NaTiSi2O6 pyroxene (C2/c, monoclinic), -1.5% axial strain in the [100] direction
functional: MACE-MPA-0 (machine-learned potential)
atomic volume: 11.3 Å³/atom
experiment: unstrained NaTiSi2O6 (C2/c): volume = 10.93 Å³/atom (215 K, diffraction)

PbVCSn (P3m1, trigonal), same cell size and shape as PbSiCSn
functional: DFT-PBE
D(E) averaged from about 0.2 eV below to about 0.2 eV above EF: 0.736 states/eV per atom
average vF: 2.691 10⁵ m/s
spin polarization near the Fermi level: 35.03 %
largest local spin magnetic moment μ_spin: 1.180 μ_B

SrTiPt2Ga2 (Imm2, orthorhombic), under 0.5 GPa pressure
functional: WC
D(E) averaged from about 0.2 eV below to about 0.2 eV above EF: 0.694 states/eV per atom

IrNi2Cu2 (R-3m, rhombohedral)
functional: PET-OMat-S (machine-learned potential)
shear modulus (VRH average): 88.25 GPa
Young's modulus E in the Hill approximation: 229.5 GPa
elastic stiffness c11: 346.2 GPa
elastic stiffness c12: 134.2 GPa
elastic stiffness c13: 112.7 GPa
elastic stiffness c33: 317.8 GPa

PbGeP2 (P3m1, trigonal)
functional: RPBE+D3
E_form: 0.07 eV/atom

Ca2MoCrO6 (P4/mmm, tetragonal)
functional: DFT-r2SCAN
largest local spin magnetic moment μ_spin: 2.690 μ_B

Co (cobalt) (Fmmm, orthorhombic)
functional: DFT-PBE
remark: not the ground state
crystallographic density Dx: 8.861 g/cm^3
mean nearest-neighbour (NN) spacing: 2.396 Å
unit cell dimension a: 2.602 Å
b: 4.023 Å
cell parameter along the c axis: 4.220 Å
average distance from the Co site to its 14 nearest neighbors: 2.597 Å
experiment: Co (α, hexagonal, P63/mmc): density = 8.9 g/cm³

AlAs (aluminum arsenide), same cell size and shape as AlP
functional: DFT-r2SCAN
effective mass of electrons: 0.29 m₀
experiment: unstrained AlAs (F-43m): electron mass = 0.71 m_e (low temperature)

BaFe2Al2 (C2/c, monoclinic)
functional: DFT-PBE
atomic volume: 21.2 Å³/atom

rhombohedral NaAsF6 (R-3)
functional: PBE0
calculated bandgap energy: 7.80 eV

NaLaTi2O6 (I-42m), at 8 GPa
functional: DFT-PBEsol
remark: doubtful
effective mass of electrons: 0.67 m₀

Ti2WCoSi4 (Pm, monoclinic)
functional: DFT-PBEsol
calculated bandgap energy: 0.00 eV

SnGeSeTe (Pmn21), +1% uniaxial strain along [001]
functional: rev-vdW-DF2
strain energy Es: 0.142 meV/atom
σ (uniaxial, tension positive): 0.205 GPa

HfMoN2 (P-3m1, trigonal)
functional: DFT-r2SCAN
average vF: 4.084 10⁵ m/s

In3PAs2 (Pmm2, orthorhombic), biaxial ε∥ = -1%, (001) plane
functional: DFT-PBEsol
atomic volume: 27.0 Å³/atom

MoSiC2 (P63mc), +2% biaxial strain in the (10-10) plane
functional: PET-OMat-S (machine-learned potential)
atomic volume: 11.9 Å³/atom

ZrSnS4 (P-3m1, trigonal)
functional: PBE+D3(BJ)
crystallographic density Dx: 4.231 g/cm^3
mean nearest-neighbour (NN) spacing: 2.569 Å
unit cell dimension a: 3.650 Å
cell parameter along the c axis: 11.50 Å
average distance from the S site to its 3 nearest neighbors: 2.569 Å

manganese aluminum boride MAB phase (Cmmm, orthorhombic), spins antiparallel between neighbouring (001) planes
functional: DFT (LDA)
remark: doubtful: it includes the strain energy of another functional's geometry
ΔE vs. FM start: -8.77 meV per Mn atom

Ag2Ni5Ge4O14 (P-1, triclinic)
functional: PBE+U
E_form: -1.48 eV/atom

CuF (cuprous fluoride) (Fm-3m, cubic)
functional: DFT (LDA)
atomic volume: 10.7 Å³/atom

2H-gallium antimonide
functional: DFT-r2SCAN
calculated bandgap energy: 0.39 eV
experiment: GaSb (P63mc): band gap = 0.84 eV (nanostructure, monochromated valence EELS onset)

Cu3TaAs2I2 (Cmm2), -1.5% biaxial strain in the (010) plane
functional: DFT-PBEsol
ε⊥ (normal to the (010) plane): 1.141 %

cubic Laves phase lanthanum dialuminide (Fd-3m, cubic)
functional: DFT (LDA)
atomic volume: 21.4 Å³/atom

ScPb2SbO6 (P4/mmm)
functional: DFT-PBEsol
B0: 158 GPa

YGaAl2N4 (P3m1)
functional: DFT-HSE06
calculated bandgap energy: 3.21 eV

Al4PAs2Sb (Cm, monoclinic)
functional: PBE0
calculated bandgap energy: 2.23 eV

ScInGa2O6 (Cm, monoclinic), biaxial ε∥ = +1%, (001) plane
functional: DFT-PBE
effective mass of electrons: 0.30 m₀

SnCdSe2, isolated sheet
functional: HSE06@PBE
remark: doubtful
electron affinity: 3.79 eV

NbO2 (niobium dioxide) (I41/amd, tetragonal), biaxial ε∥ = -1.5%, (001) plane
functional: PET-OMat-S (machine-learned potential)
strain energy Es: 11.64 meV/atom
average in-plane stress (tensile positive): -10.49 GPa

Hf2ZrTiO8 (P-42m, tetragonal), (001) in-plane biaxial strain of +2.4%, no out-of-plane cell relaxation
functional: DFT-PBEsol
remark: doubtful
effective mass of electrons: 2.67 m₀

Au10InBi (C2)
functional: PET-OMat-S (machine-learned potential)
atomic volume: 19.3 Å³/atom

Nb3Ge (niobium-germanium) (Pm-3n, cubic), same cell size and shape as V3Ge
functional: r2SCAN+rVV10
D(E) averaged from about 0.2 eV below to about 0.2 eV above EF: 0.979 states/eV per atom